First-principles data

DFT (PBEsol) run on monoclinic TeSe(100) surface (C2), 11.0 Å film finished: E_vac − E_CBM = 4.8 eV
EAM (force field) run on Fe3Co2Ni (P4/mmm) finished: wavenumber of the lowest-lying optical phonon at the Brillouin zone centre (negative if imaginary) = 141.4 cm⁻¹
DFT (PBE) run on rhombohedral Hg2AsI (R3m) finished: electronic DOS in a window of about ±0.2 eV centered on the Fermi energy = 0.082 states/eV per atom
AM05 run on C15b MgCu4Sn, neutral Mg-on-Sn antisite, 24-atom cell, from the pure elements (remark: doubtful: it includes the strain energy of another functional's geometry) finished: ΔEf = 0.3 eV
r2SCAN meta-GGA run on monoclinic MgCd2Hg3S6 (Cm) finished: unit-cell parameter a = 7.193 Å, b-axis lattice constant = 12.46 Å, c = 7.164 Å
DFT (PBEsol) run on 3R-MoS2 (R3m), sheet, 4 layers (remark: doubtful) finished: VBM depth below vacuum = 5.3 eV; vs experimental value: MoS2 (2H monolayer, P63/mmc): ionisation energy = 6.02 eV (monolayer, UPS)
DFT-LDA run on α-cristobalite silica(001) surface (P4_12_12), 5.2 Å film finished: surface energy per unit area = 2.3 J/m^2; vs experimental value: SiO2 (phase not stated): mean surface energy = 0.307 J/m² (silica)
DFT (PBE) run on AuCuSn8 (C222), (010) surface, 5.9 Å film (remark: doubtful) finished: electronic DOS in a window of about ±0.2 eV centered on the Fermi energy = 0.419 states/eV per atom